Calculated properties

We ran PET-OMat-S (machine-learned potential) on tetragonal Mo2RhNi (space group I4/mmm, tetragonal) and found that its bulk modulus is 242 GPa. We ran r²SCAN on orthorhombic PbBeSnTe3 (space group Imm2, orthorhombic) (remark: doubtful: it relaxed to a cell whose proportions differ from the given one's by over 8%) and found that its volume is 31.7 Å³/atom. When monoclinic HfO2 (space group P21/c) (+4.5% shear strain between [100] and [010]) is calculated with HISS+SOC, the computed smallest direct gap is 6.592 eV. In experiments on unstrained HfO2 (monoclinic, P21/c), the smallest direct gap is 5.61 eV (powder, 300 K, diffuse reflectance). We ran LDA on HfZrO4 (space group Pmmn) and found that its computed smallest direct gap is 4.126 eV. When rhombohedral GaBP2 (space group R3m, rhombohedral) is calculated with MACE-MPA-0 (machine-learned potential), the elastic constant C44 is 44.42 GPa, the Poisson's ratio (Hill average) is 0.292, the Vickers hardness (empirical estimate) is 6.958 GPa, the longitudinal speed of sound in a polycrystal is 6.481 km/s, the transverse speed of sound in a polycrystal is 3.513 km/s and the elastic Debye temperature is 464.7 K. When orthorhombic Ag2MgGeS2Te2 (space group Fmm2, orthorhombic) is calculated with BEEF-vdW, the volume is 28.2 Å³/atom. We ran r²SCAN+SOC on orthorhombic HfMoGe (space group Pnma, orthorhombic) and found that its density of states within about 0.4 eV of the Fermi level is 0.410 states/eV per atom. We ran SevenNet-l3i5 (machine-learned potential) on trigonal ScGa3N3As (space group P3m1, trigonal) and found that its volume is 14.7 Å³/atom. When tetragonal GeS2 (space group I-42d, tetragonal) is calculated with rev-vdW-DF2 (remark: doubtful: it relaxed to a cell whose proportions differ from the given one's by over 8%), the volume is 23.5 Å³/atom. Experimentally, it has a volume of 22.88 Å³/atom (diffraction). When tetragonal BaPt2Zn4 (space group I4/mmm, tetragonal) is calculated with HSE03, the computed band gap is 0.00 eV. We ran LAK on orthorhombic YLuCo4Ge4 (space group Cmmm, orthorhombic) (remark: doubtful: it includes the strain energy of another functional's geometry) and found that its energy of mixing from YCo2Ge2 and LuCo2Ge2 in the I4/mmm structure is 1.599 meV/atom. We ran rev-vdW-DF2 on W2Re2TeSSe6 (space group Pm) and found that its energy of formation is -0.29 eV/atom.